Calculated properties

In the lab, MgGeO3 (C2/c) shows a volume of 10.88 Å³/atom (293 K, diffraction). Calculations on perovskite magnesium metagermanate with r²SCAN yield a volume of 9.2 Å³ per atom.
With optB88-vdW, we obtain for Au1 Nb1 (space group P4/mmm, tetragonal) a volume of 17.7 Å³ per atom.
In experiments on GeP (C2/m), the volume is 20.75 Å³/atom (90 K, diffraction). Calculations on germanium phosphide (space group Cmc21, orthorhombic) with rev-vdW-DF2 yield a volume of 21.9 Å³ per atom.
With r²SCAN+D3(BJ), we obtain for C6H5FN2 (space group P-1, triclinic) (pressure: 6 GPa) a volume of 7.9 Å³ per atom.
When CO2 (Pa-3) at ambient pressure is measured, the volume is 14.82 Å³/atom (150 K, diffraction). Calculations on CO2 (space group R-3m) (at 1 GPa) with PET-OMat-S+D3(BJ) (machine-learned potential) yield a volume of 13.8 Å³ per atom.
Calculations on Mo1 Nb6 Pd1 (space group Cmmm, orthorhombic) with r²SCAN yield a volume of 17.3 Å³ per atom.
With PBEsol, we obtain for Bi1 O6 Pb2 Ta1 (space group P4/mmm, tetragonal) (pressure: 8 GPa) a volume of 14.2 Å³ per atom.
With OFR2, we obtain for Sc2Ti2O7 (space group Fd-3m) (at 8 GPa) a volume of 10.2 Å³ per atom.
Calculations on Nb1 Ni1 (space group P4/mmm, tetragonal) with LAK yield a volume of 14.7 Å³ per atom.
Calculations on La1 Sc1 Se3 (space group P21/m, monoclinic) with LDA yield a volume of 25.5 Å³ per atom.
Calculations on Cu1 Ni2 (space group P-3m1, trigonal) (+0.75% isotropic strain within the (0001) plane) with revTPSS yield a volume of 10.7 Å³ per atom.
With r²SCAN, we obtain for CrRh6Au (space group P4/mmm) a volume of 14.0 Å³ per atom.
Calculations on O4 Sb2 Sr3 Te2 (space group R-3m, rhombohedral) with MACE-MPA-0+D3(BJ) (machine-learned potential) yield a volume of 21.0 Å³ per atom.
Calculations on Ba8Te3SeH8 (space group C2/m) with PBEsol yield a volume of 25.0 Å³ per atom.
Calculations on Fe1 La1 O6 Sn1 Sr1 (space group Pc, monoclinic) with CAM-B3LYP (remark: not the ground state) yield a volume of 12.8 Å³ per atom.
Calculations on Cu8Ag3 (space group C2/m) with PBEsol yield a volume of 12.9 Å³ per atom.
With HSE06, we obtain for CoCuO4 (space group I41md) a volume of 8.9 Å³ per atom.
Calculations on In3B2Sb5 (space group C2/m) with r²SCAN yield a volume of 24.9 Å³ per atom.
With PBEsol, we obtain for Ga1 In1 S3 (space group P61, hexagonal) (-1% isotropic strain within the (0001) plane) a volume of 23.0 Å³ per atom.
With vdW-DF2, we obtain for As4 Hg1 In4 Se1 (space group R3m, rhombohedral) a volume of 32.8 Å³ per atom.
Calculations on C8H7SbSe2 (space group P21, monoclinic) with HSE06+D3 yield a volume of 14.6 Å³ per atom.
Calculations on As1 P3 Pd2 Sr1 (space group Imm2, orthorhombic) (-0.8% isotropic strain within the (010) plane) with PET-OMat-S (machine-learned potential) yield a volume of 20.5 Å³ per atom.
With BEEF-vdW, we obtain for Ni1 Pd3 Sb6 Sn2 (space group R-3, rhombohedral) a volume of 23.7 Å³ per atom.
With PET-OMat-S (machine-learned potential), we obtain for As5 B6 Sb1 (space group Pm, monoclinic) a volume of 14.7 Å³ per atom.
Calculations on C2 Cr1 In2 Zr3 (space group P3m1, trigonal) with PBEsol yield a volume of 16.6 Å³ per atom.
With CHGNet 0.3.0 (machine-learned potential), we obtain for RbBe4As3 (space group P4/mmm) a volume of 17.9 Å³ per atom.
With HSE06, we obtain for ordered AlP0.2As0.6Sb0.2 (space group C222, orthorhombic) (ordering with C2 symmetry, 40% of pairs unlike) a volume of 23.6 Å³ per atom.
With PBEsol, we obtain for C1 La2 N1 Ni4 Sb2 (space group C2/m, monoclinic) (uniaxial [010] strain of -0.75%) a volume of 16.1 Å³ per atom.
Calculations on Al5 Co1 Cu2 Ni1 Ru1 (space group Amm2, orthorhombic) (uniaxial [001] strain of -2.4%) with PET-OMat-S (machine-learned potential) yield a volume of 12.6 Å³ per atom.
Calculations on Ag2ZnGeSSe3 (space group Cm) with r²SCAN yield a volume of 23.9 Å³ per atom.
With SevenNet-l3i5 (machine-learned potential), we obtain for Al1 O6 Sc3 (space group R3, rhombohedral) a volume of 11.1 Å³ per atom.
With PBEsol, we obtain for Br1 F3 Pd1 Tl2 (space group Amm2, orthorhombic) a volume of 21.6 Å³ per atom.